Calculated properties

Ag2CrS2F (space group P-3m1), spins tetrahedral; LDA+U; net magnetization 0.00 μ_B/atom
LaCu3O4 (space group Pm-3n), at 12 GPa; DFT-r2SCAN; lattice parameter a 5.622 Å; theoretical density 7.356 g/cm³; mean nearest-neighbor separation 2.043 Å; minimum distance from La to its nearest neighbors 2.434 Å; longest La–X distance (X = first-shell neighbor) 2.434 Å; volumetric change -6.128 %
ordered Cs1.5Rb0.5O (space group P-4m2); DFT-PBEsol; lowest zone-centre optic mode frequency (negative when imaginary) -26.39 cm-1; ε∞ (isotropic average) 4.308; long-wavelength index of refraction (isotropic average) 2.076
Mo2RuNiSi2 (space group F-43m); DFT-r2SCAN; theoretical density 7.373 g/cm³; mean nearest-neighbor separation 2.437 Å; lattice parameter a 11.37 Å
FeAlSn (space group I4mm); DFT-PBEsol; DOS near EF (about ±0.2 eV) 0.211 states/eV per atom; mean Fermi velocity ⟨vF⟩ 5.522 10⁵ m/s; spin polarisation near the Fermi level 74.62 %; largest local magnetic moment (spin contribution) 1.172 Bohr magnetons; MAE per atom (> 0 for easy axis) 0.030 meV atom⁻¹; uniaxial magnetocrystalline anisotropy constant Ku (positive for easy axis) 0.316 MJ/m³
Cs2ThI6 (space group Fm-3m); DFT-PBEsol; theoretical density 4.981 g/cm³; mean nearest-neighbor separation 3.297 Å; lattice parameter a 11.89 Å; ⟨dNN⟩ (Th site, 6-fold coordination) 3.038 Å
Au5Li (space group P-62m); LDA (VWN); DOS near EF (about ±0.2 eV) 0.284 states/eV per atom
Ba4NiBiO8 (space group Cmmm), +1.5% uniaxial strain along [001]; DFT-r2SCAN; lattice parameter a 5.797 Å; lattice parameter b 13.24 Å; lattice constant c 5.888 Å; theoretical density 6.944 g/cm³; mean nearest-neighbor separation 2.205 Å; minimum distance from O to its nearest neighbors 1.957 Å
Cd2Zn3Ga3 (space group R32); DFT-r2SCAN; cell volume per atom 17.9 Å3/atom
NiAg8 (space group I4/mmm); DFT-PBEsol; formation energy 0.08 eV per atom
Ca2NiSi3 (space group P-62m); PET-OMat-S (machine-learned potential); lowest zone-centre optic mode frequency (negative when imaginary) 71.12 cm-1
KYS2 (space group R-3m), on the lattice of KLaS2; TASK; calculated E_gap 4.01 eV; vs measured: KYS2 (R-3m): band gap 4.01 eV (doped, band edge in photoluminescence excitation)